DFT results

Na3In2GaO6 (space group C2/m, monoclinic)
functional: r2SCAN
formation energy: -1.84 eV/atom

Mg2Cd2Se3Te (space group Pm)
functional: SG4
formation energy: -0.76 eV/atom

ZnNi4AlP (space group P4/mmm, tetragonal)
functional: r2SCAN+rVV10
formation energy: -0.44 eV/atom

CaZn2Al2 (space group P4/mmm, tetragonal)
functional: optPBE-vdW
formation energy: -0.31 eV/atom

α-La2S3
functional: r2SCAN+SOC
formation energy: -2.54 eV/atom
lab value: formation enthalpy -1184 kJ/mol

V2W (space group I4/mmm)
functional: PET-OMat-S (machine-learned potential)
formation energy: -0.05 eV/atom

ZrPd8 (space group I4/mmm, tetragonal)
functional: r2SCAN+SOC
formation energy: -0.45 eV/atom

LiCdIrH6 (space group F-43m, cubic)
functional: N12
formation energy: -0.10 eV/atom

SrBi2SnO6 (space group R3)
functional: r2SCAN
formation energy: -1.80 eV/atom

Rb2KPdCl5F (space group Cm)
functional: r2SCAN+SOC
formation energy: -1.73 eV/atom

NaLi4NBr2 (space group R-3m, rhombohedral)
functional: vdW-DF-C09
remark: doubtful: it includes the strain energy of another functional's geometry
formation energy: -1.19 eV/atom

Mo3Cr (space group Immm, orthorhombic)
functional: HSE06
formation energy: 0.32 eV/atom